First-principles data

Within rev-vdW-DF2, Mo₂NbTiS₈ (P6̄m2) is found to have a volume of 18 Å³ per atom.
Within r2SCAN, SnHgCu₂S₄ (I4̄2m) is found to have a volume of 21 Å³ per atom.
Within PET-MAD-S 1.6 (machine-learned potential), Sn₄Mo₃ReW₄ (Amm2) ((100)-plane biaxial strain: +0.75%) is found to have a volume of 19 Å³ per atom.
CuAgCo₂ (Cm) was studied in EAM (force field), where its volume equals 13 Å³ per atom.
Within PET-OMat-S (machine-learned potential), Nb₂Ta₂SiP₇ (P1) is found to have a volume of 16 Å³ per atom.
Co₃Rh₂ (Fmmm) (under an applied pressure of 5 GPa) was studied in PBEsol, where its volume equals 12 Å³ per atom.
Within PBEsol, Ta₂BiNaO₆ (Fm3̄m) is found to have a volume of 13 Å³ per atom.
Within SevenNet-0 (machine-learned potential), HgAgKS₂ (P1̄) is found to have a volume of 29 Å³ per atom.
Cu₂ScHfSi₂ (P2₁/m) was studied in PBEsol, where its volume equals 15 Å³ per atom.
Within HSE06+D3, C₄H₂₀B₄Cl₂N₂O₆ (P1̄) is found to have a volume of 9 Å³ per atom.
Within PET-OMAD-S (machine-learned potential), AlIn₂P₃ (C2/m) is found to have a volume of 19 Å³ per atom.
Within PBEsol, In₂ZnRh₄Fe (P4/mmm) is found to have a volume of 15 Å³ per atom.
Within r2SCAN, Cr₇Ge (Pm3̄) ((111)-plane biaxial strain: +2%) is found to have a volume of 12 Å³ per atom.
Ba₂OTe (P4/nmm) ((001)-plane biaxial strain: -2%) was studied in r2SCAN, where its volume equals 31 Å³ per atom. In experiments on unstrained Ba2OTe (P4/nmm), the volume is 31.49 Å³/atom (200 K, diffraction).
Within GFN1-xTB (tight binding), HfTi4N5 (Immm) (-0.5% uniaxial strain along [010]) is found to have a volume of 9 Å³ per atom.
Fe4CoNi3 (P4/mmm) was studied in EAM (force field), where its volume equals 11 Å³ per atom.